Computed values

compound & space group & case & functional & remark & result & observed \\
\hline
GeSiO4 & P63 & - & SevenNet-0 (machine-learned potential) & - & volume 17.0 Å³ per atom & - \\
Hf3TaS3Se5 & - & 2D sheet, both in-plane lattice constants changed by +0.5% & r2SCAN meta-GGA & - & vacuum work function 5.06 eV & - \\
Co3Pd2Ge2Si3 & Cmmm & lattice fixed to that of Ru3Pd2Ge2Si3 & AM05 & doubtful & average DOS within approximately ±0.2 eV of the Fermi level 0.753 states/eV per atom & - \\
Hf2GeSiO8 & C2/m & - & LAK & - & volume 10.7 Å³ per atom & - \\
PdCo2Pt3Ni2 & P4mm & - & MACE-MPA-0 (machine-learned potential) & - & K0 213 GPa & - \\
Y2CdSe4 & P3m1 & at 1.5 GPa & revPBE & - & volume 33.7 Å³ per atom & - \\
LaAuO2 & R-3m & under an applied pressure of 10 GPa & AM05 & - & volume 17.8 Å³ per atom & - \\
Cu2AlGaO4 & P-3m1 & -2.4% isotropic strain within the (10-10) plane & WC & - & calculated minimum direct band gap 2.129 eV & - \\
CdZn3S2Se2 & Cmm2 & +0.8% biaxial strain in the (100) plane & DFT (PBE) & - & average electron effective mass 0.11 m_0 & - \\
calcite-type FeBO3 & R-3c & - & LAK & - & highest spin moment of any atom 4.164 Bohr magnetons & ordered moment 4.7 μB (for Fe, 77 K) \\
HfTa2W2C5 & Imm2 & - & r2SCAN meta-GGA & - & volume 11.0 Å³ per atom & - \\
Al4C2Ge & R3m & at 6 GPa & LAK & - & average DOS within approximately ±0.2 eV of the Fermi level 0.220 states/eV per atom & - \\
alpha-CsPbI3 & Pm-3m & - & r2SCAN meta-GGA & - & volume 51.2 Å³ per atom & CsPbI3 (Pnma): volume 44.39 Å³/atom (293 K, diffraction) \\
GeS & R3m & - & DFT (PBEsol) & - & Voigt–Reuss–Hill shear modulus 40.48 GPa; Young's modulus (Voigt–Reuss–Hill average) 97.12 GPa; C11 130.3 GPa; C12 27.98 GPa; C13 33.33 GPa & - \\
MgCdSnGeO6 & R3 & - & DFT (PBE) & - & mh* (harmonic average over directions) 2.083 m_0 & - \\
rock-salt PbSe & Fm-3m & under an applied pressure of 4 GPa & DFT-LDA & - & volume 25.8 Å³ per atom & PbSe (Fm-3m) at ambient pressure: volume 28.45 Å³/atom (120 K, diffraction) \\